{"formula": "β-InSe", "case": "biaxially strained by +1.5% in the (0001) plane", "measured": "unstrained InSe (P63/mmc): highest zone-centre phonon = 227 cm⁻¹ (micro-Raman at room temperature)", "xc": "PBEsol+D3(BJ)", "remark": "without LO-TO splitting", "top zone-centre optical mode [1/cm]": 233}